First-principles data

| crystal | space group | case | theory | result | experimental value |
|---|---|---|---|---|---|
| SrZn2 | P6/mmm, no. 191 | - | DFT-r2SCAN | density 4.82 g/cm³; cohesive energy per atom 1.83 eV per atom; electronic density of states at the Fermi level N(EF) 0.699 per eV per atom | - |
| Cu2GaBS4 | I-4 | - | r2SCAN+rVV10 | ΔHf -0.6 eV per atom | - |
| B1 LiCl | - | - | DFT-r2SCAN | net magnetization 0.0 Bohr magnetons per atom | - |
| CdCl2 | R-3m | - | DFT-HSE06 | calculated band gap Eg 4.8 eV | band gap = 6.4 eV (single crystal, near-normal-incidence reflectance) |
| Ti5ON4 | Immm, no. 71 | - | DFT-r2SCAN | V/N 10 Å3/atom | - |
| Sc2Ti3Si4 | Pnma, no. 62 | (101) facet | DFT-r2SCAN | surface energy per unit area 1.8 J m⁻² | - |
| LiClO4·3H2O | P6_3mc, no. 186 | - | DFT-HSE06 | calculated band gap Eg 7.8 eV | - |
| ordered GaSn0.5Ge0.5Se3 | Fdd2, no. 43 | (011) facet | r2SCAN+rVV10 | surface energy per unit area 0.3 J m⁻² | - |